{"formula": "MoYO3 (100)", "sg": "Pnma, No. 62", "case": "11.8-Å-thick slab", "xc": "PBEsol+DMFT", "remark": "not the ground state", "largest lasting magnetic moment of any d shell in the paramagnetic regime [μ_B]": 2.641, "largest unscreened (instantaneous) d-shell local moment [μ_B]": 2.843}
{"formula": "SrMg2InSn", "sg": "I4mm", "case": "(100) surface, 4.7 Å film", "xc": "r2SCAN+SOC", "mean density of states in a window of roughly ±0.2 eV centred on EF [states/eV per atom]": 0.495}
{"formula": "In3Al2SbAs4", "sg": "Cm", "xc": "MACE-MPA-0+D3(BJ) (machine-learned potential)", "VRH shear modulus G [GPa]": 23.45, "aggregate Young's modulus Y (VRH) [GPa]": 62.45, "highest phonon frequency at q = 0 for the cell used in the calculation [1/cm]": 347.9, "Hill-averaged Poisson ratio": 0.332, "calculated Vickers hardness (empirical relation) [GPa]": 3.541, "polycrystalline P-wave velocity [km/s]": 4.299}
{"formula": "LaCu2Zn10", "sg": "P-1", "case": "neutral O interstitial, 26-atom cell, from the pure elements", "xc": "r2SCAN+D3(BJ)-ATM", "defect formation enthalpy ΔHf [eV]": -2.5}
{"formula": "BaNb4O6", "sg": "P4/mmm", "case": "Ag substituting for Nb (5-fold site), 1 in 16", "xc": "r²SCAN", "cell parameter a [Å]": 4.221, "c-axis lattice parameter [Å]": 8.213, "average distance from the dopant site to its 5 nearest neighbors [Å]": 2.345, "relative variation of the volume per atom [%]": 1.376}
{"formula": "CaLa4Ag5", "sg": "P4/mmm", "xc": "r²SCAN", "mean density of states in a window of roughly ±0.2 eV centred on EF [states/eV per atom]": 0.835}
{"formula": "HfPd2Te6", "sg": "P-3m1", "case": "Sn substituting for Pd, 1 in 8", "xc": "r2SCAN+D3(BJ)", "energy of substitution [eV]": 0.5}
{"formula": "L12 Rh3Ta", "sg": "Pm-3m, No. 221", "case": "substitutional Sr impurity at the Ta site (Sr_{Ta}), site fraction 1/8", "xc": "r²SCAN", "mean density of states in a window of roughly ±0.4 eV centred on EF [states/eV per atom]": 0.636}
{"formula": "Zn2RhIr2Y3Mg (010)", "sg": "Amm2, No. 38", "case": "6.2-Å-thick slab", "xc": "PET-MAD-S 1.6 (machine-learned potential)", "γ_surf [J/m²]": 1.6}
{"formula": "Ge2Bi2S5", "sg": "P-3m1, No. 164", "case": "two-dimensional crystal, layer count 1", "xc": "rVV10", "energy of cleavage [J/m²]": 0.4}
{"formula": "CaBa3", "sg": "P4/mmm, No. 123", "case": "neutral vacant Ba site (Va_{Ba}) (next to 12 Ba and 2 Ca), calcium-rich, 32 atoms/cell", "xc": "PET-OMAD-S (machine-learned potential)", "defect formation enthalpy ΔHf [eV]": 0.7}
{"formula": "ZrKSe2F", "sg": "P21/m, No. 11", "xc": "SevenNet-l3i5+D3(BJ) (machine-learned potential)", "VRH shear modulus G [GPa]": 12.11, "aggregate Young's modulus Y (VRH) [GPa]": 30.86, "Hill-averaged Poisson ratio": 0.275, "polycrystalline P-wave velocity [km/s]": 3.079, "shear sound speed (polycrystalline) [km/s]": 1.717, "elastic Debye temperature θD [K]": 195.1}
{"formula": "Ga2In2Ba (100)", "sg": "I4/mmm, No. 139", "case": "4.7-Å-thick slab", "xc": "PBEsol", "γ_surf [J/m²]": 0.7}
{"formula": "SrPt2ZnGe", "sg": "I-4m2", "case": "(100) surface, 4.3 Å film", "xc": "HSE06", "remark": "doubtful", "E_vac − EF [eV]": 3.4}
{"formula": "Mo15Ta", "sg": "Pm-3m, No. 221", "xc": "HSE06", "mean density of states in a window of roughly ±0.4 eV centred on EF [states/eV per atom]": 0.426}
{"formula": "CeTi2O6", "sg": "P-31m", "xc": "r²SCAN", "mean atomic volume [Å^3/atom]": 12, "measured": "CeTi2O6 (C2/c): volume 12.28 Å³/atom (diffraction)"}
{"formula": "ZnLi2Si", "sg": "P-3m1, No. 164", "case": "substitutional Ga impurity at the Zn site (Ga_{Zn}), site fraction 1/18", "xc": "WC", "mean density of states in a window of roughly ±0.4 eV centred on EF [states/eV per atom]": 0.083}
{"formula": "pyrochlore calcium pyroantimonate", "case": "substitutional Bi impurity at the Sb site (Bi_{Sb}), site fraction 1/8", "xc": "HSE06", "calculated highest occupied to lowest unoccupied eigenvalue gap [eV]": 0.882}
{"formula": "FeSbSe", "sg": "P21/c", "case": "(100) surface, 11.3 Å film", "xc": "r2SCAN+rVV10", "CBM depth below vacuum [eV]": 4.7}
{"formula": "AgCrTi2 (110)", "sg": "P4/mmm, No. 123", "case": "4.3-Å-thick slab", "xc": "PBEsol", "mean density of states in a window of roughly ±0.2 eV centred on EF [states/eV per atom]": 1.066}
{"formula": "RhAgF5", "sg": "C2/c, No. 15", "case": "neutral vacant F site (Va_{F}) (site 3 of 3), calculated in a cell of 28 atoms", "xc": "PBEsol", "mean density of states in a window of roughly ±0.4 eV centred on EF [states/eV per atom]": 0.680, "spin polarization near EF [%]": -25.26, "net spin magnetic moment per cell [μ_B]": 2.648, "highest spin magnetic moment among all atomic sites [μ_B]": 0.344}
{"formula": "Ag4NaCl5 (100)", "sg": "I4/mmm, No. 139", "case": "3.9-Å-thick slab", "xc": "vdW-DF-cx", "CBM depth below vacuum [eV]": 3.7}
{"formula": "GaNi2La2", "sg": "P4/mbm, No. 127", "case": "substitutional Au impurity at the Ni site (Au_{Ni}), site fraction 1/12", "xc": "PBEsol", "energy of substitution [eV]": -0.7}
{"formula": "Hf3C2Sb", "sg": "P63/mmc, No. 194", "case": "neutral vacant Hf site (Va_{Hf}) (3-fold site), calculated in a cell of 48 atoms", "xc": "r²SCAN", "mean density of states in a window of roughly ±0.4 eV centred on EF [states/eV per atom]": 0.319}
{"formula": "Ru2LaBaGe2", "sg": "P4mm, No. 99", "xc": "LAK", "mean density of states in a window of roughly ±0.4 eV centred on EF [states/eV per atom]": 0.598}
{"formula": "HgCdTe2", "sg": "P3m1, No. 156", "case": "neutral Cd antisite on the Te site (Cd_{Te}) (site 6 of 6), calculated in a cell of 36 atoms", "xc": "r²SCAN", "remark": "doubtful", "net spin magnetic moment per cell [μ_B]": 0.444, "highest spin magnetic moment among all atomic sites [μ_B]": 0.054}
{"formula": "Al4NiIrRu2", "sg": "R-3m, No. 166", "case": "neutral vacant Ir site (Va_{Ir}), vs. pure elements, 32 atoms/cell", "xc": "r²SCAN", "defect formation enthalpy ΔHf [eV]": 2.9}
{"formula": "NiAu2Zn2", "sg": "C2/m", "xc": "SevenNet-l3i5 (machine-learned potential)", "mean atomic volume [Å^3/atom]": 15}
{"formula": "TiSi2", "sg": "C2/c", "case": "Pd substituting for Si (12-fold site), 1 in 20", "xc": "r²SCAN", "mean density of states in a window of roughly ±0.4 eV centred on EF [states/eV per atom]": 0.338}
{"formula": "Cu3Ge (copper germanide)", "sg": "Pm-3m, No. 221", "case": "(311) facet, 4.4-Å-thick slab", "xc": "GAM", "mean density of states in a window of roughly ±0.2 eV centred on EF [states/eV per atom]": 0.242}
{"formula": "GaZn3La4", "sg": "R-3m, No. 166", "xc": "PET-OMat-S (machine-learned potential)", "VRH shear modulus G [GPa]": 20.94, "aggregate Young's modulus Y (VRH) [GPa]": 54.42, "elastic stiffness c11 [GPa]": 81.88, "elastic stiffness c12 [GPa]": 30.84, "elastic stiffness c13 [GPa]": 22.90, "elastic stiffness c33 [GPa]": 89.44}
{"formula": "Sn4TaTi", "sg": "I4/mcm, No. 140", "case": "neutral Sn antisite on the Ti site (Sn_{Ti}), vs. pure elements, 24 atoms/cell", "xc": "r²SCAN", "defect formation enthalpy ΔHf [eV]": 1.2}